We ran PBE+D3(BJ) on tetragonal WS3 (P-421m) and found that its cell volume per atom is 30.0 Å3/atom.
In the lab, InGaO3 (P63/mmc) shows a volume of 11.42 Å³/atom (diffraction). When hexagonal InGaO3 (P63/mmc) is calculated with GGA-PBEsol, the cell volume per atom is 11.6 Å3/atom.
We ran LDA on K2CdF2I2 (P4/mmm) and found that its reciprocal of the direction-averaged inverse hole effective mass is 0.685 m_e.
We ran optB86b-vdW on orthorhombic AuHO (Aem2) (under biaxial strain of -1.6% in the (100) plane) (remark: doubtful: the gap is so narrow that the bands may be inverted) and found that its reciprocal of the direction-averaged inverse hole effective mass is 0.464 m_e.
We ran GGA-PBE on orthorhombic NiCo2Si6 (Immm) (external pressure of 10 GPa) and found that its longest Ni bond length in the first coordination shell is 2.308 Å and its volume strain εV is -5.014 %.
When rhombohedral Mo2Nb2O11 (R-3m) (at the lattice parameters of V2Mo2O11) is calculated with r²SCAN+D3(BJ)-ATM, the computed energy gap is 2.62 eV.
We ran PBE+D3(BJ) on rhombohedral Cd2I3Cl (R-3m) (under biaxial strain of +0.8% in the (0001) plane) and found that its a is 8.357 Å, its lattice parameter c is 20.16 Å, its density ρ is 5.238 g/cm^3, its mean nearest-neighbour (NN) spacing is 2.885 Å, its shortest center-to-vertex distance in the I coordination polyhedron is 2.974 Å and its longest I bond length in the first coordination shell is 2.981 Å.
When orthorhombic VMo2WS8 (Imm2) (+1.5% shear, axes [001] and [010]) is calculated with r²SCAN+D3(BJ), the computed energy gap is 0.00 eV.